Calculated properties

orthorhombic Sr<sub>3</sub>Al<sub>2</sub>N<sub>4</sub> (Pnna), (111) face by DFT-r2SCAN => γ<sub>surf</sub> 1.11 J/m2
wurtzite BeTe by DFT-HSE06 => computed bandgap energy 2.89 eV [lab value: BeTe (F-43m): band gap = 2.8 eV]
YBiMgSiO6 (Pc) by DFT-r2SCAN => density 6.93 g/cc, signed distance to the hull of all other phases (positive above) 113 meV/atom, cohesive energy per atom 5.74 eV per atom
tetragonal FeNi<sub>2</sub>Zn (P4/mmm) by DFT-r2SCAN => formation enthalpy -0.11 eV per atom
cubic Gd<sub>4</sub>Pt<sub>2</sub>N (Fd-3m) by DFT-r2SCAN => magnetic moment 4.26 Bohr magnetons per atom
orthorhombic Sn<sub>2</sub>GeS<sub>3</sub> (Pnma) by r2SCAN+rVV10 => V/N 23.4 Å³ per atom
β-KBiSe<sub>2</sub> by DFT-HSE06 => computed direct band gap 2.10 eV [lab value: KBiSe2 (alloy, Fm-3m): band gap = 0.84 eV (diffuse reflectance)]
tetragonal Gd<sub>3</sub>MgAlSi<sub>3</sub>O<sub>10</sub>N<sub>2</sub> (I4<sub>1</sub>/a) by DFT-r2SCAN => formation enthalpy -3.03 eV per atom